DFT results

Within r²SCAN, Ta3TiV2N6 (space group P-6) is found to have a basal-plane ρe-ph at room temperature of 26.80 μΩ-cm, a 300 K lattice-scattering resistivity along c of 23.89 μΩ-cm, an e-ph coupling constant of 0.294 and an electronic MFP λe (T = 300 K) of 11.00 nm.
zinc-blende MgSe (space group F-43m) (+2.25% biaxial strain in the (111) plane) was studied in GGA-PBEsol (remark: without LO-TO splitting), where its maximum zone-center phonon frequency (no LO-TO splitting) equals 261 cm-1.
Within WC, CaMg2WO6 (space group R3) is found to have an atomic volume of 11.5 A^3/atom.
Within SevenNet-l3i5 (machine-learned potential), YAgSe2 (space group C2/m) (-1% biaxial strain in the (010) plane) is found to have an atomic volume of 26.0 A^3/atom.
Within HISS, B2GaAl2N5 (space group I-4m2) is found to have a calculated VBM–CBM gap of 4.61 eV.
CdMg3ZnS2Te3 (space group Cm) was studied in GGA-PBEsol, where its CBM effective mass equals 0.16 m_0.
NaIn2Cl3 (space group C2/m) was studied in r²SCAN, where its ε∞ (isotropic average) equals 4.496 and its orientationally averaged refractive index in the long-wavelength limit equals 2.120.
ordered Ti0.5Hf0.5Ir (space group P4/mmm) was studied in r²SCAN, where its density of states within about 0.2 eV of the Fermi energy equals 0.579 states/eV per atom, its Fermi velocity averaged over the Fermi surface equals 3.971 10⁵ m/s, its intraband plasma frequency ωp (isotropic average) equals 4.835 eV, its intraband plasma frequency ωp (E ∥ ab) equals 4.617 eV, its unscreened plasma frequency along c equals 5.242 eV and its ⟨ρλ⟩ (orientational average) equals 11.58 10⁻¹⁶ Ω m².
InGaAsP (space group P-4m2) (+1.5% uniaxial strain along [001]) was studied in GGA-PBEsol (remark: without LO-TO splitting), where its maximum zone-center phonon frequency (no LO-TO splitting) equals 340 cm-1.
Within LDA, KAlSe2 (space group C2) (remark: doubtful: it includes the strain energy of another functional's geometry) is found to have a ΔHf of -1.07 eV atom⁻¹.
Within TASK, Cs2TeF4Br2 (space group I4/mmm) (remark: doubtful) is found to have a hole effective mass mh* harmonically averaged over directions of 1.477 m_0.
CsMgBr3 (cesium magnesium tribromide) (space group P63/mmc) (on the lattice of CsMgI3) was studied in B3LYP, where its calculated minimum direct band gap equals 5.069 eV.
Within r²SCAN, hcp Ru (space group P63/mmc) (+2% uniaxial strain along [1-100]) is found to have an atomic volume of 13.6 A^3/atom. Measurements on unstrained Ru (P63/mmc) find a volume of 13.55 Å³/atom (diffraction).
Within r²SCAN, Cd6S2Te3Se (space group Cm) is found to have a K0 of 47 GPa.
KRb2F3 (space group I4/mmm) was studied in SevenNet-l3i5 (machine-learned potential) (remark: doubtful: the cell is unstable against strain in DFT), where its c11 equals -38.42 GPa, its c12 equals 91.57 GPa, its c13 equals 20.19 GPa, its c33 equals 35.87 GPa and its c44 equals 2.47 GPa.
Within MS-PBEl, LaPt2Cd2 (space group I4/mmm) is found to have a ΔHf of -0.69 eV atom⁻¹.
Within r²SCAN+D4, Na4H2O2BrCl (space group Pm) is found to have a static dielectric constant κ of 6.3.
Within HSE, LaSrMg4 (space group F-43m) (remark: doubtful: it includes the strain energy of another functional's geometry) is found to have a ΔHf of -0.12 eV atom⁻¹.
Within PET-OMAD-S (machine-learned potential), Cu (space group Fm-3m) is found to have a K0 of 152 GPa. Experiment gives it a bulk modulus of 133 GPa (298 K).
Within rVV10, HfSe2 (hafnium(IV) selenide) (space group P63mc) is found to have a minimum optical phonon frequency ω_min at the Γ point (imaginary modes negative) of 16.46 cm-1.
SnPbGe2Te6 (space group P312) was studied in r²SCAN+rVV10, where its D_calc equals 6.153 g cm⁻³, its ⟨dNN⟩ equals 2.659 Å, its length of lattice vector a equals 7.231 Å, its unit-cell parameter c equals 7.371 Å, its Sn–neighbour distance averaged over the 6 closest atoms equals 3.009 Å and its Pb–neighbour distance averaged over the 6 closest atoms equals 3.222 Å.
Within OFR2, Pd3In2Ge (space group P6/mmm) is found to have a ΔHf of -0.34 eV atom⁻¹.
Ti2Ag (space group I4/mmm) (-2% uniaxial strain along [100]) was studied in r²SCAN, where its minimum optical phonon frequency ω_min at the Γ point (imaginary modes negative) equals 126.4 cm-1.
Within DD-r²SCANH, CuAl2AsSe2 (space group I-4m2) is found to have a calculated minimum direct band gap of 2.044 eV.
Pt9CdIn2 (space group P-3m1) was studied in rSCAN (remark: doubtful: it includes the strain energy of another functional's geometry), where its enthalpy of mixing ΔH_mix from the Pm-3m end members Pt3In and Pt3Cd equals 0.303 meV atom⁻¹.
Within r²SCAN+rVV10, V2Ag3Zn (space group P4/mmm) (remark: not the ground state; doubtful) is found to have an atomic volume of 15.1 A^3/atom.
Within PET-OMat-S (machine-learned potential), scheelite-type YVO4 (space group I41/a) (+2% uniaxial strain along [001], other dimensions held) is found to have an energy relative to the unstrained structure of 2.695 meV atom⁻¹ and a uniaxial stress σ (positive in tension) of 3.467 GPa.
HfNi2P2 (space group I4/mmm) was studied in MACE-MPA-0 (machine-learned potential) (remark: without LO-TO splitting), where its maximum zone-center phonon frequency (no LO-TO splitting) equals 451 cm-1.
Within PET-OMat-S (machine-learned potential), AgGaSe2 (silver gallium diselenide) (space group P3m1) is found to have an atomic volume of 26.5 A^3/atom. As measured, AgGaSe2 (I-42d) has a volume of 24.26 Å³/atom (diffraction).
Within vdW-DF-cx, LaAuGe (space group P-6m2) is found to have a density of states within about 0.2 eV of the Fermi energy of 0.656 states/eV per atom and a Fermi velocity averaged over the Fermi surface of 3.028 10⁵ m/s.
Sc3GaN (space group Pm-3m) was studied in SevenNet-0 (machine-learned potential), where its Voigt–Reuss–Hill shear modulus equals 55.24 GPa, its isotropic Young's modulus in the Voigt–Reuss–Hill (VRH) scheme equals 142.5 GPa, its c11 equals 224.4 GPa, its c12 equals 57.12 GPa, its c44 equals 41.59 GPa and its VRH Poisson's ratio equals 0.290.
L10 AuCu (-2% uniaxial strain along [100]) was studied in LDA, where its density of states within about 0.2 eV of the Fermi energy equals 0.234 states/eV per atom and its Fermi velocity averaged over the Fermi surface equals 12.17 10⁵ m/s.